DFT results

We ran DFT-LDA on GaAlSb₂ (R3m) (biaxially strained by -3% in the (0001) plane) and found that its lattice constant a is 4.165 Å, its c-axis length is 21.39 Å, its crystal density is 5.275 g/cm3, its average nearest-neighbor distance is 2.583 Å, its minimum first-shell coordination distance d_min of Al is 2.587 Å and its maximum distance from Al to its first-shell neighbors is 2.636 Å.

When ilmenite-type ZnSnO₃ (R-3) (biaxially strained by +1% in the (0001) plane) is calculated with DFT (PBEsol), the mean atomic volume is 11.6 Å³ per atom.

When GeTaNbO₆ (P4₂nm) is calculated with DFT (PBEsol), the computed energy gap is 0.82 eV.

When NaLiNbO₂ (P3m1) is calculated with revTPSS (remark: doubtful: it includes the strain energy of another functional's geometry), the heat of formation is -1.71 eV per atom.

We ran DFT (PBE) on Co₃Pd (C2/m) (without spin polarization) (remark: doubtful: it includes the strain energy of another functional's geometry) and found that its E − E(FM start) is 294.8 meV per Co atom.

When rutile GeO₂ (P4₂/mnm) is calculated with HSE06@PBE, the computed energy gap is 3.76 eV. When it is measured, the band gap is 4.6 eV (rutile).

When Sn₂NO (R-3m) is calculated with DFT (PBEsol), the computed energy gap is 0.00 eV.

When SnZnO2 (Cm) is calculated with rev-vdW-DF2, the mean atomic volume is 14.6 Å³ per atom.

We ran LDA (VWN) on Ca2N (R-3m) and found that its N(E) within ~0.2 eV of E_F is 0.321 states/eV per atom and its average band velocity magnitude at E_F is 4.333 10⁵ m/s.

When Pb₂MgF₆ (P-3m1) is calculated with DFT (PBE), the electron band mass is 0.76 m0.

We ran DFT-LDA on NiAl7 (I4/mmm) (+3.6% biaxial strain in the (001) plane) (remark: doubtful) and found that its strain energy is 27.07 meV per atom.

When SnGeSi₂O₈ (C2) (-2% [100] uniaxial strain) is calculated with DFT (PBE), the mean atomic volume is 16.0 Å³ per atom.

When CrO3 (Ama2) is calculated with optB88-vdW, the mean atomic volume is 14.3 Å³ per atom. When it is measured, the volume is 14.71 Å³/atom (diffraction).

We ran TPSS on CsPbF₂I (Pmmm) and found that its computed E_g^dir is 3.323 eV.

We ran rSCAN on a 2D sheet of SnGeSeTe (+1.6% uniaxial strain along the shortest lattice vector, other dimensions fixed) (remark: doubtful) and found that its electron affinity χ is 3.29 eV.

When Zr2CS2 (I4/mmm) (on the lattice of Ti2CS2) is calculated with DFT-LDA (remark: doubtful), the N(E) within ~0.2 eV of E_F is 0.104 states/eV per atom.

We ran r2SCAN meta-GGA on SnGe₂SiO₈ (Pmmm) and found that its directionally averaged hole effective mass (harmonic mean) is 1.399 m0 and its relative energy E_rel (reference: Imm2 ordering) is 10.09 meV per atom.

We ran PET-OMat-S (machine-learned potential) on Cu6Zn (R-3m) (-1.5% biaxial strain in the (0001) plane) and found that its strain energy is 4.252 meV per atom and its mean in-plane stress (negative in compression) is -3.905 GPa.

We ran GFN1-xTB (tight binding) on SnSi₂Ge₃ (I-4m2) ([100], [001] shear strain component = +3.6%) and found that its strain energy is 3.588 meV per atom and its τ is 1.311 GPa.

When B₂NP (Ima2) is calculated with PET-MAD-S 1.6 (machine-learned potential), the bulk modulus B is 225 GPa.

We ran DFT (PBE) on hexagonal WC (P-6m2) and found that its heat of formation is -0.20 eV per atom. Measurements on it find a formation enthalpy of -40.2 kJ/mol (298 K).

We ran revPBE on La₂MnAlO₆ (C2/m) and found that its magnetization M is 0.40 Bohr magnetons per atom.

We ran DFT (PBEsol) on HfSnSe₄ (P2/m) and found that its N(E) within ~0.2 eV of E_F is 0.230 states/eV per atom.

When IrPtSi₂ (P2₁/m) ((001) in-plane biaxial strain of +1.5%, no out-of-plane cell relaxation) is calculated with revTPSS, the N(E) within ~0.2 eV of E_F is 0.143 states/eV per atom.

We ran optB88-vdW on hcp Sn (remark: without LO-TO splitting) and found that its highest phonon wavenumber at q = 0 (without LO–TO splitting) is 94 cm⁻¹. Experimentally, Sn (β-Sn, I41/amd) has a highest zone-centre phonon of 126.6 cm⁻¹ (Γ5 mode, zero-pressure value of fit to pressure data, Raman spectroscopy).

We ran PBE0@PBE on Y₂GeSiO₇ (Cm) (fixed In₂GeSiO₇ cell) and found that its computed E_g^dir is 7.521 eV.

We ran HSE06 hybrid DFT on BaMnAsCl (Cm) (+2.4% biaxial strain in the (001) plane) and found that its magnetization M is 0.00 Bohr magnetons per atom.

When In2Al5PAs6 (Cm) (+3.6% shear strain between [100] and [010]) is calculated with r2SCAN meta-GGA, the directionally averaged hole effective mass (harmonic mean) is 0.262 m0, the strain energy is 3.139 meV per atom and the τ is 1.165 GPa.

When Al₃As₂Sb (P3m1) is calculated with DFT (PBE), the directionally averaged hole effective mass (harmonic mean) is 0.278 m0.

When Zn₃O₂S (Imm2) is calculated with DFT (PBE), the heat of formation is -1.16 eV per atom.

When NaKNb₂O₆ (R3) is calculated with DFT (PBE) (remark: doubtful), the directionally averaged hole effective mass (harmonic mean) is 1.878 m0.

We ran DFT (PBE) on HfO2 (P42/nmc) and found that its mean atomic volume is 11.2 Å³ per atom. Measurements on HfO2 (P21/c) find a volume of 11.53 Å³/atom (diffraction).